We ran r2SCAN on AlB2-type TaB2 (P6/mmm) and found that its shear modulus μ is 205 GPa and its modulus of elasticity in tension is 507 GPa. In experiments on it, the shear modulus is 228 GPa (powder) and the Young's modulus is 550 GPa.
When InZnPd (Cmcm) is calculated with r²SCAN+rVV10, the shear modulus μ is 41 GPa and the modulus of elasticity in tension is 110 GPa.
When RhW (Pmma) is calculated with r2SCAN, the shear modulus μ is 153 GPa and the modulus of elasticity in tension is 395 GPa.
We ran r2SCAN on Ga$_{2}$CuTe$_{4}$ (I$\bar{4}$2m) and found that its shear modulus μ is 17 GPa and its modulus of elasticity in tension is 43 GPa.
We ran r2SCAN on SrAu2Se2 (I41/amd) and found that its shear modulus μ is 9 GPa and its modulus of elasticity in tension is 25 GPa.
When Bi$_{3}$TeS$_{6}$ (P2$_{1}$/m) is calculated with LDA, the shear modulus μ is 18 GPa and the modulus of elasticity in tension is 47 GPa.
When Ti$_{3}$SiC (Pm$\bar{3}$m) is calculated with r2SCAN, the shear modulus μ is 42 GPa and the modulus of elasticity in tension is 116 GPa.
We ran r2SCAN on Ga$_{10}$CdO$_{16}$ (R3m) and found that its shear modulus μ is 70 GPa and its modulus of elasticity in tension is 186 GPa.
We ran r2SCAN on ZnRu$_{2}$Nb (P4/mmm) and found that its shear modulus μ is 99 GPa and its modulus of elasticity in tension is 260 GPa.
When La3Zn3Ga2 (Cmcm) is calculated with r²SCAN+rVV10, the shear modulus μ is 32 GPa and the modulus of elasticity in tension is 80 GPa.
We ran r2SCAN on Tc$_{2}$VTi (Fm$\bar{3}$m) and found that its shear modulus μ is 100 GPa and its modulus of elasticity in tension is 264 GPa.
When Ti2GeO6 (P-31m) is calculated with r²SCAN+U+rVV10, the shear modulus μ is 144 GPa and the modulus of elasticity in tension is 364 GPa.
We ran r²SCAN+rVV10 on Mg$_{4}$CsP$_{3}$ (R$\bar{3}$m) and found that its shear modulus μ is 29 GPa and its modulus of elasticity in tension is 72 GPa.
When CaCs$_{2}$I$_{4}$ (I4/mmm) is calculated with r2SCAN, the shear modulus μ is 5 GPa and the modulus of elasticity in tension is 14 GPa.
We ran r2SCAN on Pd$_{8}$Mg$_{2}$Sb (C2/m) and found that its shear modulus μ is 40 GPa and its modulus of elasticity in tension is 110 GPa.
We ran r²SCAN+rVV10 on BiSn$_{2}$Ca$_{5}$ (I4/mcm) and found that its shear modulus μ is 28 GPa and its modulus of elasticity in tension is 68 GPa.